At the r²SCAN50 level, Cs2AgAuTe2 (P-6m2) (uniaxial strain ε = -0.5% along [0001]) shows a calculated minimum direct energy gap of 2.659 eV, an E_strained − E_unstrained of 0.096 meV/atom and a longitudinal stress in uniaxial tension (+) or compression (−) of -0.166 GPa.
At the TASK level, SrAg2GeS2Se2 (C2) shows a calculated minimum direct energy gap of 1.099 eV.
According to HSE06, Zn3BiI3 (Pm) (lattice parameters set to Zn3SbI3 values) has a calculated minimum direct energy gap of 1.104 eV.
According to HISS, MnPSe (Pmn2_1) has a calculated minimum direct energy gap of 0.890 eV and a hole effective mass (harmonic mean over directions) of 0.390 m_0.
At the MS2 level, InB4N5 (Imm2) (at 3 gigapascals) shows a calculated minimum direct energy gap of 2.557 eV.
According to RS-DDH, TiO2 (Pmn21) (on the lattice of HfO2) has a calculated minimum direct energy gap of 3.459 eV. In the lab, unstrained TiO2 (anatase, I41/amd) shows a smallest direct gap of 3.98 eV (experiment quoted from earlier work).
According to GW (G₀W₀@r²SCAN), Sr3Ti2SnO9 (P-3m1) has a calculated minimum direct energy gap of 4.505 eV.
According to LDA, Ga2Al2In3P7 (Imm2) has a calculated minimum direct energy gap of 1.281 eV.